Calculated properties

anisotropic Eliashberg theory in r²SCAN predicts that hexagonal Ba3Ga2Al3 (No. 194) has an anisotropic Eliashberg T_c (r2SCAN) of 1.9 K.
anisotropic Eliashberg theory in r²SCAN predicts that PtTe (R-3m) has an anisotropic Eliashberg T_c (r2SCAN) of 0.2 K. In experiments on it, the superconducting temperature is 0.57 K (by resistivity, susceptibility and heat capacity, on single crystals).
anisotropic Eliashberg theory in r²SCAN gives Ti6Ge5 (Ibam) an anisotropic Eliashberg T_c (r2SCAN) of 8.7 K.
anisotropic Eliashberg theory in r²SCAN gives cubic Zr3TaC4 (No. 221) an anisotropic Eliashberg T_c (r2SCAN) of 1.6 K.